a (010)-oriented orthorhombic BaYCuSe3 surface (Cmcm) (Ba-terminated, with 2 Se beneath, from the bulk band edges) was studied in r2SCAN+rVV10, where its ionization potential equals 2.50 eV.
a (011)-oriented orthorhombic KTb2CuS4 surface (Cmcm) (Cu-terminated, with S and S beneath, from the bulk band edges) was studied in DFT-r2SCAN (remark: 4f levels left out), where its ionization potential equals 5.04 eV.
Within r2SCAN+rVV10, a (11-20)-oriented rhombohedral ordered Mg0.5Cd0.5Te surface (R3m) (MgCdTe2-terminated, with MgCdTe2 beneath, from the bulk band edges) is found to have an ionization potential of 5.74 eV.
In the lab, ZrSe0.5S1.5 (alloy, P-3m1) shows an ionisation energy of 6.74 eV ((001) face, photoemission threshold). Within DFT-HSE06, a (201)-oriented monoclinic ordered ZrSe0.5S1.5 surface (C2/m) (S-terminated, with S, Zr, S and Zr beneath, from the bulk band edges) is found to have an ionization potential of 6.86 eV.
Within DFT-HSE06, a (102)-oriented tetragonal LaZn2PN4 surface (I-42m) (N-terminated, with N and LaZn2P beneath, from the bulk band edges) is found to have an ionization potential of 4.78 eV.
Within DFT-r2SCAN, a (210)-oriented orthorhombic CsBiNb2O7 surface (Pmc2_1) (O-terminated, with O, O, Nb and CsBiO beneath, from the bulk band edges) is found to have an ionization potential of 7.16 eV.
a (110)-oriented orthorhombic Cd2ZnO3 surface (Imm2) (terminated by half a plane of Cd, with O beneath, from the bulk band edges) was studied in DFT-HSE06, where its ionization potential equals 5.83 eV.
Within DFT-HSE06, a (102)-oriented orthorhombic CuTaS3 surface (Pnma) (Cu-terminated, with S, S, S, Ta, Ta, S and Cu beneath, from the bulk band edges) is found to have an ionization potential of 5.54 eV.
a (0001)-oriented trigonal SrPdTeO6 surface (P312) (terminated by half a plane of Sr, with 3 O beneath, from the bulk band edges) was studied in DFT-r2SCAN, where its ionization potential equals 4.14 eV.
a (110)-oriented weberite-type Gd3NbO7 surface (Cmcm) (terminated by half a plane of O, with 3 O beneath, from the bulk band edges) was studied in DFT-r2SCAN, where its ionization potential equals 6.80 eV.
Within r2SCAN+U, the (001) surface of Mn(SeO3)2 (P21/c) (ending in O over Mn, from the bulk band edges) is found to have an ionization potential of 8.00 eV.
Within DFT-HSE06, a (110)-oriented cubic Ba2NbWO6 surface (Fm-3m) (terminated by half a plane of O, with Ba2NbWO2 beneath, from the bulk band edges) is found to have an ionization potential of 3.77 eV.
a (110)-oriented filled skutterudite UFe4P12 surface (terminated by 2 P, with Fe2P2 beneath, from the bulk band edges) was studied in DFT-r2SCAN, where its ionization potential equals 5.15 eV.
a (010)-oriented monoclinic Y2CoCrO6 surface (P2_1/c) (terminated by 2 O, with Y beneath, from the bulk band edges) was studied in DFT-HSE06, where its ionization potential equals 6.48 eV.
a (100)-oriented orthorhombic zinc germanium nitride surface (Pna2_1) (ZnGeN2-terminated, with ZnGeN2 beneath, from the bulk band edges) was studied in DFT-r2SCAN, where its ionization potential equals 6.14 eV.
a (11-1)-oriented monoclinic Ba2LaBiO6 surface (C2/m) (O-terminated, with 2 Ba beneath, from the bulk band edges) was studied in DFT-r2SCAN, where its ionization potential equals 4.34 eV.
Within DFT-r2SCAN, the (100) surface of LaAu2(SO4)4 (C2/m) (ending in 2 O over 2 O, from the bulk band edges) is found to have an ionization potential of 7.66 eV.
a (010)-oriented monoclinic ZnSiAsP surface (Cc) (SiP-terminated, with ZnAs beneath, from the bulk band edges) was studied in DFT-HSE06, where its ionization potential equals 5.61 eV.
Within DFT-r2SCAN, the (110) surface of Sn7GeO16 (Immm) (ending in 4 O over 4 Sn, from the bulk band edges) is found to have an ionization potential of 8.37 eV.
a (0001)-oriented rhombohedral MgPdF6 surface (R-3) (terminated by half a plane of Mg, with 3 F beneath, from the bulk band edges) was studied in DFT-r2SCAN, where its ionization potential equals 10.53 eV.
Within DFT-HSE06, a (100)-oriented cubic K9Fe2S7 surface (P2_13) (K-terminated, with KS beneath, from the bulk band edges) is found to have an ionization potential of 3.84 eV.
As measured, CeO2 (Fm-3m) has an ionisation energy of 7.7 eV (film, (111) face, photoelectron spectroscopy). A (110) slab of ceria (CeO2) (CeO2-terminated, with CeO2 beneath, from the bulk band edges) was studied in DFT-HSE06, where its ionization potential equals 6.07 eV.
a (100)-oriented tetragonal RhTaO4 surface (I4_1md) (O-terminated, with RhTaO2 beneath, from the bulk band edges) was studied in DFT-HSE06, where its ionization potential equals 7.51 eV.
The (001) surface of BaSrLaBiO6 (P-1) (ending in 2 O over LaBi, from the bulk band edges) was studied in DFT-HSE06, where its ionization potential equals 5.96 eV.
Within DFT-r2SCAN, a (1-13)-oriented triclinic Li4TeO5 surface (P-1) (Li4TeO5-terminated, with Li4TeO5 beneath, from the bulk band edges) is found to have an ionization potential of 6.64 eV.
Within r2SCAN+rVV10, a (001)-oriented anti-Ruddlesden-Popper Ba4Sb2O surface (Ba-terminated, with Sb beneath, from the bulk band edges) is found to have an ionization potential of 3.58 eV.
a (010)-oriented triclinic Sr3Ge2B6O16 surface (P-1) (Sr-terminated, with O beneath, from the bulk band edges) was studied in DFT-r2SCAN, where its ionization potential equals 5.93 eV.
Within DFT-r2SCAN, a (11-20)-oriented hexagonal Ba3Co(CN)3 surface (P6_3/m) (N-terminated, with Ba, CN and Ba beneath, from the bulk band edges) is found to have an ionization potential of 1.93 eV.
a (110)-oriented orthorhombic BaGa2O3S surface (Imm2) (O-terminated, with O and BaGa2 beneath, from the bulk band edges) was studied in DFT-r2SCAN, where its ionization potential equals 6.69 eV.
Within DFT-HSE06, a (001)-oriented monoclinic KAl2Br7 surface (P2_1/c) (terminated by Br (out of KBr3), with AlBr, Br, KBr2 (out of KBr3) and Br beneath, from the bulk band edges) is found to have an ionization potential of 8.11 eV.
A (010) slab of Ni-diopside (CaNiSi2O6) (terminated by half a plane of O, with Ca beneath, from the bulk band edges) was studied in r2SCAN+U, where its ionization potential equals 7.13 eV.
The (0001) surface of T2-MgAl2C2 (P-3m1) (ending in Al over C, from the bulk band edges) was studied in DFT-r2SCAN, where its ionization potential equals 3.83 eV.